At the r²SCAN level, Mg2CuAlS4 (I-42m) (at the lattice parameters of Mg2CuAlSe4) shows an electron band mass of 0.24 m0.

According to PBEsol, Mn2Fe5Ni (P4mm) has a calculated energy band gap of 0.0 eV.

According to LDA, Pb3Sn2HgS6 (C2/m) (remark: doubtful: the gap is so narrow that the bands may be crossed or inverted) has a calculated direct band gap of 0.026 eV.

According to SevenNet-l3i5 (machine-learned potential), YNiAu4 (F-43m) has a formation enthalpy of -0.2 eV/atom.

At the r²SCAN level, TiO2(B) (C2/m) shows a volume of 12 Å3/atom. As measured, TiO2 (P42/mnm) has a volume of 10.41 Å³/atom (diffraction).

At the vdW-DF3-opt2 level, A15 Cr3Rh (Pm-3n) (+4.5% shear strain between [110] and [001]) shows a DOS within ~0.2 eV of EF of 1.638 states/eV per atom.

According to HSE06+D3, CF4 (Cmc21) (under 2 GPa) has a unit-cell parameter a of 7.038 Å, a unit-cell parameter b of 7.446 Å, a lattice parameter c of 4.404 Å, a mass density of 2.533 g cm⁻³, an average nearest-neighbour interatomic distance of 1.323 Å and a shortest bond length from C to its first coordination sphere of 1.321 Å.

According to mTASK, Ba2SrUO6 (Fm-3m) has a calculated direct band gap of 2.864 eV.

According to HSE06, Pb6SnO8 (Fm-3m) has a calculated energy band gap of 0.5 eV.

According to r²SCAN, Ag3AsSe3 (R3c) (-1.5% biaxial strain in the (0001) plane) has an electron band mass of 0.36 m0.

According to HSE06, Sn2SeSO10 (C2) (at 3 GPa) has a volume of 13 Å3/atom.

According to vdW-DF, HfSn2SSe5 (P3m1) (ε = +1.5% along [1-100], all other strain components zero) has a directionally averaged hole effective mass (harmonic mean) of 0.644 m0.

According to PBEsol, ZrCu2Sn (P63/mmc) has a R(589 nm) of 55.69 %, a real part of the complex refractive index at 589 nm of 4.694, an extinction coefficient k at 589 nm of 3.155, a real part of the complex refractive index at 193 nm of 1.411 and an extinction coefficient k at 193 nm of 2.340.

At the HSE06+D3 level, CO (Pnma) (under 2 GPa) shows a volume of 17 Å3/atom.

At the PBEsol level, Mn4VPtC2 (Immm) shows a formation enthalpy of -0.3 eV/atom.

At the r²SCAN+D3(BJ) level, C18Br6 (Fdd2) (under 4.5 GPa) shows a volume of 16 Å3/atom. Measurements on C18Br6 (Fdd2) at ambient pressure find a volume of 19.28 Å³/atom (150 K, diffraction).